DFT results

Formula	Space group	System	Theory	Remark	top zone-centre optical mode [cm-1]	expt.
wurtzite cadmium sulfide	P6_3mc, No. 186	-	HISS+SOC	without LO-TO splitting	308	CdS (F-43m): highest zone-centre phonon 246 cm⁻¹ (film, 4.1 nm, 100 K, in situ resonant Raman)
magnesium indium telluride (MgIn2Te4)	I-42m, No. 121	-	r2SCAN meta-GGA	without LO-TO splitting	250	-
Co2ScSn	Fm-3m, No. 225	-	PET-OMat-S (machine-learned potential)	without LO-TO splitting	258	-
PtRh3Sr2	R-3m, No. 166	-	HSE06 hybrid DFT	without LO-TO splitting	210	-
Ga2V2Y	I4/mmm, No. 139	at 5 GPa	PET-OMat-S (machine-learned potential)	without LO-TO splitting	276	-
Mo3SSe3Te2	P3m1, No. 156	-	r2SCAN+rVV10	without LO-TO splitting	364	-
AlO6RuSr2	Fm-3m, No. 225	+1.5% biaxial strain in the (001) plane	MACE-MPA-0 (machine-learned potential)	not the ground state; without LO-TO splitting	720	-
Ba4BrIP2	P2/m, No. 10	-	r2SCAN+D4	without LO-TO splitting	232	-
AlAs5Ga2In2	I-4m2, No. 119	-	r2SCAN meta-GGA	without LO-TO splitting	366	-
Ca4N2ClI	P-6m2	-2% uniaxial strain along [11-20]	r2SCAN meta-GGA	without LO-TO splitting	503	-
Pb5Se6Sn	P-3m1, No. 164	-	r2SCAN meta-GGA	without LO-TO splitting	153	-
Al2MgTe4	P-42m, No. 111	-	PET-OMat-S (machine-learned potential)	without LO-TO splitting	349	-
Ag4P2Sr	R-3m, No. 166	-	DFT (PBEsol)	without LO-TO splitting	236	-
MnNbO7Sc2	Cm, No. 8	-	PET-OMat-S (machine-learned potential)	without LO-TO splitting	892	-
LiHgBr3	C2/m	-1% biaxial strain in the (001) plane	r2SCAN+D3(BJ)	without LO-TO splitting	283	-
AlCsSe3	Cc, No. 9	-0.8% biaxial strain in the (001) plane	DFT (PBEsol)	without LO-TO splitting	396	-
TiMo2TaSi4	Pmm2	+3% uniaxial strain along [010]	PET-OMAD-S (machine-learned potential)	without LO-TO splitting	409	-
hcp nickel	-	-	CHGNet 0.3.0 (machine-learned potential)	without LO-TO splitting	290	-
CuInSTe	I2_12_12_1, No. 24	-	r2SCAN meta-GGA	without LO-TO splitting	274	-
Ga2Sb2SeTe5	Cm, No. 8	-	rVV10	without LO-TO splitting	229	-
SnSb2Te4	R-3m	+2.4% biaxial strain in the (0001) plane	rVV10	without LO-TO splitting	145	unstrained SnSb2Te4 (R-3m): highest zone-centre phonon 160.9 cm⁻¹ (Raman scattering)
antiperovskite OSnSr3	Pm-3m, No. 221	-0.8% uniaxial strain along [001]	optPBE-vdW	without LO-TO splitting	261	-
CIn2Ti6	P4/mmm, No. 123	-	DFT (PBEsol)	without LO-TO splitting	655	-
CY5	R-3m, No. 166	on the lattice of La5C	rVV10	without LO-TO splitting	325	-
rhombohedral antimony	-	-1.5% biaxial strain in the (10-10) plane	PET-OMAD-S (machine-learned potential)	without LO-TO splitting	130	unstrained Sb (A7 (Sb-I), R-3m): highest zone-centre phonon 149.8 cm⁻¹ (300 K, Raman spectroscopy)
CaCdCu4O6	Pmm2	+1.5% biaxial strain in the (100) plane	PET-OMAD-S (machine-learned potential)	without LO-TO splitting	600	-
SbSn7	I-42m, No. 121	on the lattice of Sn7Ge	DFT (PBEsol)	without LO-TO splitting	154	-
Bi2O7Sc2Sr	R32, No. 155	-	r2SCAN+D3(BJ)	without LO-TO splitting	790	-
Ir2PdZn4	I4/mmm, No. 139	-	PET-OMAD-S (machine-learned potential)	without LO-TO splitting	262	-
YAl2InO6	R-3	-	DFT (PBEsol)	without LO-TO splitting	659	-
AgCs4Cu3	Pmm2, No. 25	-1% biaxial strain in the (001) plane	PET-OMat-S (machine-learned potential)	without LO-TO splitting	187	-
Ba2ZrGeO6	Fm-3m	-	r2SCAN meta-GGA	without LO-TO splitting	753	-